GaSe, sheet | DFT (PBE) | EA 4.01 eV
Al8P5As3 (Pm) | GFN1-xTB (tight binding) | bulk modulus 69 GPa
tetragonal Cs1 F4 Li1 Zn1 (P4/mmm, No. 123), at 6 GPa | PBE+D3 | average volume per atom 14.7 Å³/atom
monoclinic Al1 Ga1 O6 Sc2 (Cm, No. 8), -2% [010] uniaxial strain | r2SCAN meta-GGA | maximum distance from Sc to its first-shell neighbors 2.233 Å | average transverse strain 0.417 %
Pb6SiO8 (P63mc), on the lattice of Sn6SiO8 | DFT (PBEsol) | average nearest-neighbour interatomic distance 1.996 Å | mean distance between the lead site and the 2 closest atoms 2.180 Å
hexagonal C2 Si1 V1 (P6$_3$mc, No. 186) | PET-OMat-S (machine-learned potential) | formation energy per atom 0.07 eV atom⁻¹
monoclinic O10 Ta3 V1 (Pm, No. 6), +2% [100] uniaxial strain | HSE06 hybrid DFT | calculated VBM–CBM gap 2.98 eV
rhombohedral Cu1 Ga1 O2 (R$\bar{3}$m, No. 166), constrained to the CuInO$_2$ lattice | PET-MAD-S 1.6 (machine-learned potential) | elastic modulus C$_{11}$ 56.13 GPa | elastic modulus C$_{12}$ 52.49 GPa | elastic modulus C$_{13}$ 25.20 GPa | elastic modulus C$_{33}$ 266.0 GPa | elastic modulus C$_{44}$ 37.53 GPa
wurtzite GaN (P63mc) | DFT (PBEsol) | bulk modulus 189 GPa [measured: bulk modulus = 188 GPa (hexagonal)]
trigonal As1 Ga2 P1 (P3m1, No. 156) | r2SCAN meta-GGA | average volume per atom 21.4 Å³/atom
monoclinic Al2 Ga1 In1 O6 (Cm, No. 8) | SevenNet-l3i5 (machine-learned potential) | formation energy per atom -2.31 eV atom⁻¹
CaMn4O8 (R-3m) | PW91 | D(E) averaged from about 0.4 eV below to about 0.4 eV above E$_F$ 0.397 states/eV per atom | spin polarisation near the Fermi level -99.69 % | largest single-site spin moment (m$_{max}$) 2.367 Bohr magnetons
tetragonal Al1 V1 (P4/mmm, No. 123) | r2SCAN meta-GGA | calculated VBM–CBM gap 0.00 eV
Pb4SSe2Te (Cm), +1.5% biaxial strain in the (100) plane | DFT (PBEsol) | lattice parameter along the a axis 14.17 Å | lattice constant b 4.405 Å | c lattice constant 7.617 Å | ρ$_{calc}$ 8.137 g/cm3 | average nearest-neighbour interatomic distance 3.035 Å | distance from selenium to the closest atom in its first coordination shell 3.053 Å
TiO$_2$(B) (C2/m, No. 12), at 6 GPa | r2SCAN meta-GGA | average volume per atom 11.6 Å³/atom [measured: TiO2 (P42/mnm) at ambient pressure: volume = 10.41 Å³/atom (diffraction)]
trigonal Mo1 S4 Se4 W3 (P3m1, No. 156), -1.2% [1$\bar{1}$00] uniaxial strain | PBE+D3(BJ) | lattice parameter along the a axis 3.186 Å | c lattice constant 24.96 Å | ρ$_{calc}$ 8.198 g/cm3 | average nearest-neighbour interatomic distance 2.451 Å | distance from tungsten to the closest atom in its first coordination shell 2.403 Å | maximum distance from W to its first-shell neighbors 2.532 Å
In2ScAlN4 (P3m1) | DFT-LDA | CBM effective mass 0.18 m_e
Pb2HfTiO6 (P4mm), +1.5% biaxial strain in the (100) plane, other dimensions held | DFT (PBE) | lowest ω$_{opt}$(Γ) (< 0 if imaginary) 38.58 1/cm | mean electronic dielectric constant ε$_∞$ 6.116 | zero-frequency electronic refractive index (directional average) 2.473
orthorhombic Fe3 Li4 Mo1 P4 (Amm2, No. 38) | DFT (PBE) | D(E) averaged from about 0.4 eV below to about 0.4 eV above E$_F$ 0.494 states/eV per atom | spin polarisation near the Fermi level -29.75 % | largest single-site spin moment (m$_{max}$) 1.380 Bohr magnetons
cubic In2 O1 (Pn$\bar{3}$m, No. 224), at 2 GPa | r2SCAN meta-GGA | average volume per atom 20.6 Å³/atom
LuHg (Pm-3m), on the lattice of LaHg | r2SCAN meta-GGA | D(E) averaged from about 0.2 eV below to about 0.2 eV above E$_F$ 0.622 states/eV per atom | Fermi velocity averaged over the Fermi surface 6.505 10⁵ m/s
NbTaB2 (P4/mmm) | DFT (PBE) | bulk modulus 245 GPa
cubic C4 Si1 Ti3 (P$\bar{4}$3m, No. 215) | r2SCAN+SOC | average volume per atom 12.4 Å³/atom
breithauptite (NiSb) (P6$_3$/mmc, No. 194), -2% (0001) biaxial strain | r2SCAN meta-GGA | strain perpendicular to the (0001) plane 1.780 %